Simulation summary

When Nb₂Mo₂O₁₁ [Cmm2, #35] is calculated with r²SCAN+U, the volume is 14.2 A^3/atom.
When Ca₂BiNbO₆ [P2₁/c, #14] is calculated with r2SCAN meta-GGA, the volume is 13.6 A^3/atom.
We ran r²SCAN+U on Ag₂BiNi₂V₃O₁₂ [I4₁/acd, #142] and found that its volume is 12.1 A^3/atom.
When BaTeO3 (P21/m) is measured, the volume is 18.76 Å³/atom (diffraction). When barium tellurite [R-3, #148] is calculated with HSE06 hybrid DFT, the volume is 21.1 A^3/atom.
When Ra₂ZrSi₂O₈ [P4bm, #100] is calculated with r2SCAN meta-GGA, the volume is 15.9 A^3/atom.
We ran r2SCAN meta-GGA on Fe₆Si₆H [P3, #143] and found that its volume is 10.2 A^3/atom.
We ran r2SCAN meta-GGA on LiCo3Ni4Si14 [Immm] and found that its volume is 12.3 A^3/atom.
When NbRe₂B [Cmcm, #63] is calculated with r2SCAN meta-GGA, the volume is 13.1 A^3/atom.
We ran r2SCAN meta-GGA on CsB2PO6 [Pna21] and found that its volume is 14.5 A^3/atom.
When LaPd₃Au₉ [C2/m, #12] is calculated with r2SCAN meta-GGA, the volume is 18.6 A^3/atom.
We ran r2SCAN meta-GGA on GaAl₂As₃ [P3m1, #156] and found that its volume is 22.9 A^3/atom.
We ran r2SCAN meta-GGA on CaCu4Zn2 [Pnma] and found that its volume is 14.8 A^3/atom.